First-principles data

formula  space group  experiment  method  calculated band gap [eV]
NbBrCl  F-43m, #216  -  r²SCAN  1.69
tetragonal GaAgS2  -  band gap 2.7 eV (77 K, photoluminescence excitation)  HSE06+D3  2.36
Li4OI2  I4/mmm  -  DD-r2SCANH with spin-orbit coupling  6.32
Rb2Si5O11  C2, #5  -  HSE  6.07
OsLi2O5  I4mm, #107  -  HSE  2.37
NaKO  Cm, #8  -  r²SCAN  2.43
AlPtSi  F-43m, #216  -  r²SCAN  0.00
BaPb4Cl10  R-3m  -  G0W0 with spin-orbit coupling  4.66
NbNaTe2  P6_3/mmc, #194  -  HSE  0.87
ottemannite Sn2S3  Pnma  band gap 1.1 eV  HSE  1.24
chalcopyrite CuAlSe2  I-42d  band gap 2.67 eV (295 K)  HSE  2.33
ZnSb2O4  P4_2/mbc, #135  -  HSE  3.62
MgGeAs2  I-42d  -  HSE  1.51
CuKRbP  P2_1/m, #11  -  r2SCAN+rVV10  1.26
marcasite-type FeP2  Pnnm  band gap 0.37 eV  r²SCAN  0.67
AlSi38BC38N2  Pm, #6  -  r²SCAN  2.41
InCdIO6  P321, #150  -  HSE06+D3  2.98
BiPd2  I4/mmm, #139  BiPd2 (B8_1, P63/mmc): band gap 0 eV (a metal, no gap)  r²SCAN  0.00
LuPt2Si2  Fmmm  -  r²SCAN  0.00
MgNaSb  P4/nmm, #129  -  HSE  1.59
NaLi4H5  R-3m  -  HSE  4.51
ScZnAsO  R-3m  -  HSE06+D3  1.01
AgPt7Mg  P312, #149  -  GGA-PBE  0.00
RbCsF2  P4/mmm, #123  -  BEEF-vdW  5.13
ZnK3F5  P4/mmm, #123  -  HSE  6.71
CdSb2O4  P2/m  -  HSE  3.32
CsBS2  C2/c, #15  -  HSE  3.97
BaAu2SnS4  I222  -  HSE  1.51
GaY2Br  P-3m1, #164  -  r²SCAN  0.00
BaCS3  Pna2_1, #33  -  r2SCAN+rVV10  1.67
BaRaLi2H6  P6_3/mmc, #194  -  HSE  3.75
BaNaI3  R-3, #148  -  HSE  4.97